Computed values

| Crystal | Space group | Case | Functional | Result | experiment |
|---|---|---|---|---|---|
| W2Si | I4/mcm | - | r2SCAN, harmonic | lowest zone-centre optical mode frequency calculated with r2SCAN (negative if imaginary) 113 cm⁻¹; ω_max(Γ) (r2SCAN, no LO-TO splitting) 498 cm⁻¹; lowest r2SCAN phonon frequency at zone-boundary points q = G/2 (negative if imaginary) 92 cm⁻¹; frequency of the most unstable phonon mode from r2SCAN (negative, or 0 if all modes are stable) 0 cm⁻¹; maximum phonon wavenumber at the r2SCAN level 516 cm⁻¹; r2SCAN phonon frequency averaged over all modes 231 cm⁻¹ | - |
| Y3ZrF | Pm-3m | - | r2SCAN+rVV10 | ΔH_f -0.96 eV/atom | - |
| Hf3AlC2 MAX phase | P6_3/mmc | (10-11)-oriented surface | r2SCAN+rVV10 | surface energy σ 2.54 J/m² | - |
| Tb4O4S3 | Amm2 | (013)-oriented surface | r2SCAN | surface energy σ 0.97 J/m² | - |
| anti-PbCl2-type Rb2S | - | - | HSE06, with r2SCAN's spin-orbit correction | calculated absorber energy bandgap (E_g) in the photodiode 3.12 eV | - |
| LiNbO3-type ZnTiO3 | R3c | - | the Bethe-Salpeter equation (on r2SCAN's bands) | S_1 exciton binding energy (BSE) 0.604 eV; singlet–triplet energy gap ΔE_ST 117.3 meV; oscillator strength of the first bright exciton along its strongest polarization direction 2.2 per nm³; total oscillator strength f_tot of the first bright exciton 1.44 per nm³; offset above S_1 of the lowest singlet exciton that is not optically dark 0.000 meV; energy separation from S_1 to the first bright excitonic state 95 meV | - |
| HgZnSn2Sb4 | I-4 | - | r2SCAN+rVV10 | ΔH_f -0.02 eV/atom | - |
| Zr5GeSb3 | P6_3/mcm | - | PBEsol | ΔH_f -0.90 eV/atom | - |
| zinc-blende BePo | - | - | r2SCAN | atomic volume 25.3 Å^3/atom | - |
| K2AgSb | Cmcm | - | r2SCAN | shear modulus of elasticity 10 GPa; tensile modulus 25 GPa | - |
| Mg3CdSe4 | P-43m | (331)-oriented surface | r2SCAN | surface energy σ 0.64 J/m² | - |
| Ga2BiP | I-42d | - | r2SCAN+rVV10 | atomic volume 25.0 Å^3/atom | - |
| Na3Ba2Si2 | C2/m | start: r²SCAN | G0W0 from r2SCAN | inelastic lifetime τ of 2 eV electrons in the G0W0 approximation 2.55 fs; mean free path for inelastic scattering of 2 eV electrons at the G0W0 level 1.2 nm; G0W0 quasiparticle lifetime of holes 2 eV below the Fermi level 1.9 fs; hole IMFP at 2 eV (G0W0) 0.4 nm; mean free path for inelastic scattering of 5 eV electrons at the G0W0 level 0.4 nm | - |
| Ca3Al | Pnma | - | G0W0 from r2SCAN | inelastic lifetime τ of 2 eV electrons in the G0W0 approximation 3.3 fs; mean free path for inelastic scattering of 2 eV electrons at the G0W0 level 0.6 nm; mean free path for inelastic scattering of 5 eV electrons at the G0W0 level 0.1 nm; G0W0 quasiparticle lifetime of holes 2 eV below the Fermi level 1.9 fs; hole IMFP at 2 eV (G0W0) 0.6 nm | - |
| HfSiO4 | I4_1/amd | - | G0W0 from r2SCAN, with spin-orbit coupling where it matters, at 300 K | p-type DOS effective mass m_d* at the G₀W₀ level 3.65 mₑ | - |
| Bi4SiS7 | P-3m1 | - | HSE06+D3 | atomic volume 23.4 Å^3/atom | - |
| Li2PdAl | F-43m | - | r2SCAN | atomic volume 13.9 Å^3/atom | volume = 13.72 Å³/atom (diffraction) |
| Ga4Sb3As | R3m | - | r2SCAN+rVV10 | ΔH_f -0.24 eV/atom | - |
| AgHg2AlS4 | I-42m | - | r2SCAN+rVV10 | net magnetization 0.00 μB/atom | - |
| Ti6N | P-31m | - | r2SCAN, with independent particles | extinction coefficient k of the film at 193 nm 2.03; film refractive index at 193 nm 1.26 | - |
| Ga4Se3S | P6_3mc | - | r2SCAN+rVV10 | atomic volume 23.8 Å^3/atom | - |
| tetragonal spinel LiZnNbO4 | P4322 | - | r2SCANh | ion-clamped dielectric constant 4.00; frequency of the softest optical mode at the Brillouin-zone center 91 cm⁻¹; frequency of the highest optical mode at the Γ point (LO–TO splitting included) 854 cm⁻¹ | - |
| TlBrF | P4/mbm | - | r2SCAN | ΔH_f -1.36 eV/atom | - |
| LaZnPO | R-3m | - | HSE06 | ΔH_f -2.01 eV/atom | - |